First-principles data

* ordered Si0.125Ge0.875 in P3m1: GFN1-xTB (tight binding) shear modulus (Hill average) 33.46 GPa, Young's modulus (Hill average) 86.59 GPa, elastic constant C11 119.2 GPa, elastic constant C12 51.56 GPa, elastic constant C13 40.38 GPa, elastic constant C33 126.9 GPa
* ordered Hf0.25Zr0.75O2 in C2/m, uniaxially strained by -1.5% along [010]: PBE computed band gap 3.6 eV
* Co2Pd3Si10 in I4/mmm: r2SCAN+rVV10 energy of formation -0.3 eV per atom
* InAlAsSb in P3m1, +1.5% biaxial strain in the (10-10) plane: SevenNet-0 (machine-learned potential) lowest optical phonon at the zone centre (negative if imaginary) 55.02 cm⁻¹
* ordered Mg0.375Zn0.625O in Cm, (100) in-plane biaxial strain of -2.25%: rigid-ion Morse (force field) energy relative to the unstrained cell 6.816 meV/atom, mean in-plane stress, positive in tension -4.275 GPa
* Sr2CdTeO6 in C2/m: SevenNet-0+D3(BJ) (machine-learned potential) (remark: without LO-TO splitting) top optical phonon 698 cm⁻¹
* 2H-Au, (11-20) in-plane biaxial strain of +1.6%: PBE+D3 (remark: doubtful) energy relative to the unstrained cell -0.080 meV/atom
* ordered ZnSe0.5Te0.5 in P3m1, (11-20) in-plane biaxial strain of -1%: HSE06 computed band gap 1.3 eV [lab value: unstrained ZnSe0.5Te0.5 (alloy, F-43m): band gap = 2.3 eV]
* Hg6S5Te in P3m1: PET-OMat-S (machine-learned potential) energy of formation -0.1 eV per atom
* InBr3 in P21/c: PBE0 computed smallest direct gap 4.257 eV
* LaCuZr2O6 in P4/mmm: PBE (remark: without LO-TO splitting) top optical phonon 726 cm⁻¹
* MoSi2-type Hf2Cu in I4/mmm, +1.6% biaxial strain in the (001) plane: r2SCAN+SOC density of states within about 0.2 eV of the Fermi level 0.494 states/eV per atom, mean Fermi velocity 3.650 10⁵ m/s
* CrN in P-6m2: PBEsol density of states within about 0.2 eV of the Fermi level 0.664 states/eV per atom, mean Fermi velocity 3.446 10⁵ m/s
* ordered AlP0.5As0.5 in P3m1, at 1 GPa: GW (G0W0 from PBEsol) computed band gap 2.3 eV
* vacancy-ordered double perovskite Rb2SnBr6: PBEsol (remark: without LO-TO splitting) top optical phonon 211 cm⁻¹
* Si2GeO6 in C222, (100) in-plane biaxial strain of -1%: PBEsol mean electron mass 0.54 electron masses
* FeCoSeTe in Pmm2, -0.75% biaxial strain in the (001) plane: RPBE density of states within about 0.2 eV of the Fermi level 0.554 states/eV per atom, mean Fermi velocity 3.188 10⁵ m/s
* TaWSe4 in C2/m, -1.5% biaxial strain in the (100) plane: PBE+D3(BJ) lattice constant a 26.04 Å, lattice constant b 3.304 Å, lattice constant c 5.724 Å, density 9.407 g/cm³, mean distance to the nearest neighbour 2.545 Å, shortest distance from W to its first shell of neighbours 2.538 Å [lab value: unstrained W0.50Ta0.50Se2 (alloy, CdCl2 type, R-3m): density = 8.999 g/cm³ (powder, X-ray density)]
* Ga3PAs2 in P3m1, (0001) in-plane biaxial strain of +1.5%: GFN1-xTB (tight binding) (remark: without LO-TO splitting) top optical phonon 311 cm⁻¹
* HgO in P3221, (0001) in-plane biaxial strain of -1.5%: GW (G0W0 from PBE) computed band gap 2.0 eV [lab value: unstrained HgO (Pnma): band gap = 1.9 eV (powder)]
* Ga2SeTe2 in R-3m: r2SCAN+rVV10 density of states within about 0.2 eV of the Fermi level 0.314 states/eV per atom
* Li2TiWF12 in R-3m, (0001) biaxial strain, ε_∥ = +3%, ε_⊥ = 0: PBE+D3(BJ) energy relative to the unstrained cell 3.520 meV/atom, mean in-plane stress, positive in tension 1.747 GPa
* Mg2ZnO3 in C2/m, (001) in-plane biaxial strain of -1.5%: PBE longest distance from O to its first shell of neighbours 2.168 Å, strain normal to the (001) plane 0.878 %
* Hf2ZrGeO8 in Amm2: PBEsol density 8.296 g/cm³, mean distance to the nearest neighbour 1.958 Å, lattice constant a 3.578 Å, lattice constant b 6.864 Å, lattice constant c 10.58 Å, mean distance from the Ge site to its 4 nearest neighbours 1.900 Å